compound, symmetry, system, method, result, experimental value
Sr2PtSnO6, P21/c, at 600 K, r2SCAN meta-GGA, phononic part of the thermal conductivity for heat flow along the crystallographic a axis 2.2 W m⁻¹ K⁻¹; lattice contribution to the b-axis thermal conductivity 2.1 W m⁻¹ K⁻¹; lattice part of the thermal conductivity along c 2.2 W m⁻¹ K⁻¹, -
Sr2Bi2O2Te3, C2/m, at 600 K, r²SCAN+rVV10, phononic part of the thermal conductivity for heat flow along the crystallographic a axis 0.48 W m⁻¹ K⁻¹; lattice contribution to the b-axis thermal conductivity 1.2 W m⁻¹ K⁻¹; lattice part of the thermal conductivity along c 0.56 W m⁻¹ K⁻¹, -
β-Sr2SiO4, P21/c, at 300 K, r2SCAN meta-GGA, lattice thermal conductivity 1.8 W m⁻¹ K⁻¹; isotopically pure lattice thermal conductivity 1.8 W m⁻¹ K⁻¹; lattice thermal conductivity at a grain size of 100 nm 1.5 W m⁻¹ K⁻¹; lattice component of thermal diffusivity 0.82 mm²/s; C_V/V 2.22 MJ/(m³ K); heat-capacity-weighted anharmonic linewidth (% of frequency) 3.3, -
YMnAlS4, Imma, 600 K, r2SCAN meta-GGA, phononic part of the thermal conductivity for heat flow along the crystallographic a axis 1.9 W m⁻¹ K⁻¹; lattice contribution to the b-axis thermal conductivity 2.0 W m⁻¹ K⁻¹; lattice part of the thermal conductivity along c 1.8 W m⁻¹ K⁻¹, -
Ni2P2Se3S3, P1, 300 K, r²SCAN+rVV10, lattice thermal conductivity 6.8 W m⁻¹ K⁻¹; isotopically pure lattice thermal conductivity 6.8 W m⁻¹ K⁻¹; lattice thermal conductivity at a grain size of 100 nm 3.6 W m⁻¹ K⁻¹; lattice component of thermal diffusivity 3.7 mm²/s; C_V/V 1.83 MJ/(m³ K); heat-capacity-weighted anharmonic linewidth (% of frequency) 1.3, -
FeU2S5, C2/c, 600 K, r2SCAN meta-GGA, lattice thermal conductivity 1.2 W m⁻¹ K⁻¹; isotopically pure lattice thermal conductivity 1.2 W m⁻¹ K⁻¹; lattice thermal conductivity at a grain size of 100 nm 1.0 W m⁻¹ K⁻¹; lattice component of thermal diffusivity 0.63 mm²/s; C_V/V 1.99 MJ/(m³ K); heat-capacity-weighted anharmonic linewidth (% of frequency) 5.9, -
TaMnFeSn, F-43m, 600 K, r2SCAN meta-GGA, lattice thermal conductivity 5.5 W m⁻¹ K⁻¹; isotopically pure lattice thermal conductivity 5.6 W m⁻¹ K⁻¹; lattice thermal conductivity at a grain size of 100 nm 4.4 W m⁻¹ K⁻¹; lattice component of thermal diffusivity 2.1 mm²/s; C_V/V 2.68 MJ/(m³ K); heat-capacity-weighted anharmonic linewidth (% of frequency) 1.4, -
LaCu3S3, R-3, 300 K, r2SCAN meta-GGA, phononic part of the thermal conductivity for heat flow along the crystallographic a axis 1.5 W m⁻¹ K⁻¹; lattice contribution to the b-axis thermal conductivity 1.5 W m⁻¹ K⁻¹; lattice part of the thermal conductivity along c 1.2 W m⁻¹ K⁻¹, -
Nd2Ti2O5S2, I4/mmm, 300 K, r2SCAN meta-GGA, lattice thermal conductivity 5.1 W m⁻¹ K⁻¹; isotopically pure lattice thermal conductivity 5.1 W m⁻¹ K⁻¹; lattice thermal conductivity at a grain size of 100 nm 3.9 W m⁻¹ K⁻¹; lattice component of thermal diffusivity 2.3 mm²/s; C_V/V 2.17 MJ/(m³ K); heat-capacity-weighted anharmonic linewidth (% of frequency) 3.9, -
Sm2O2Te, I4/mmm, 600 K, r2SCAN meta-GGA, phononic part of the thermal conductivity for heat flow along the crystallographic a axis 3.8 W m⁻¹ K⁻¹; lattice contribution to the b-axis thermal conductivity 3.8 W m⁻¹ K⁻¹; lattice part of the thermal conductivity along c 1.2 W m⁻¹ K⁻¹, -
GeSbS, Pnna, 600 K, r²SCAN+rVV10, phononic part of the thermal conductivity for heat flow along the crystallographic a axis 1.6 W m⁻¹ K⁻¹; lattice contribution to the b-axis thermal conductivity 1.5 W m⁻¹ K⁻¹; lattice part of the thermal conductivity along c 0.35 W m⁻¹ K⁻¹, -
InTe, P-6m2, at 300 K, r²SCAN+rVV10, phononic part of the thermal conductivity for heat flow along the crystallographic a axis 7.1 W m⁻¹ K⁻¹; lattice contribution to the b-axis thermal conductivity 7.1 W m⁻¹ K⁻¹; lattice part of the thermal conductivity along c 1.1 W m⁻¹ K⁻¹, "InTe (I4/mcm): thermal conductivity = 1 W/(m K) (300 K), thermal conductivity = 1.2 W/(m K) (single crystal, along c, 300 K, less the electrons' part, PPMS thermal transport option)"
RbZn4As3, P4/mmm, 300 K, r2SCAN meta-GGA, phononic part of the thermal conductivity for heat flow along the crystallographic a axis 2.0 W m⁻¹ K⁻¹; lattice contribution to the b-axis thermal conductivity 2.0 W m⁻¹ K⁻¹; lattice part of the thermal conductivity along c 0.55 W m⁻¹ K⁻¹, "RbZn4As3 (P4/mmm): thermal conductivity = 1.61 W/(m K) (polycrystal, doped, 97% dense, 312 K, less the electrons' part, laser flash)"
PbO2 (plumbic oxide), I4_1/amd, 300 K, r2SCAN meta-GGA, phononic part of the thermal conductivity for heat flow along the crystallographic a axis 5.5 W m⁻¹ K⁻¹; lattice contribution to the b-axis thermal conductivity 5.5 W m⁻¹ K⁻¹; lattice part of the thermal conductivity along c 2.7 W m⁻¹ K⁻¹, -
CoFeTa4O12, Cmmm, 300 K, r²SCAN+U, phononic part of the thermal conductivity for heat flow along the crystallographic a axis 6.7 W m⁻¹ K⁻¹; lattice contribution to the b-axis thermal conductivity 6.1 W m⁻¹ K⁻¹; lattice part of the thermal conductivity along c 5.5 W m⁻¹ K⁻¹, -
MgFe(CO3)2, P-1, 300 K, r²SCAN+U, phononic part of the thermal conductivity for heat flow along the crystallographic a axis 10 W m⁻¹ K⁻¹; lattice contribution to the b-axis thermal conductivity 9.8 W m⁻¹ K⁻¹; lattice part of the thermal conductivity along c 9.3 W m⁻¹ K⁻¹, -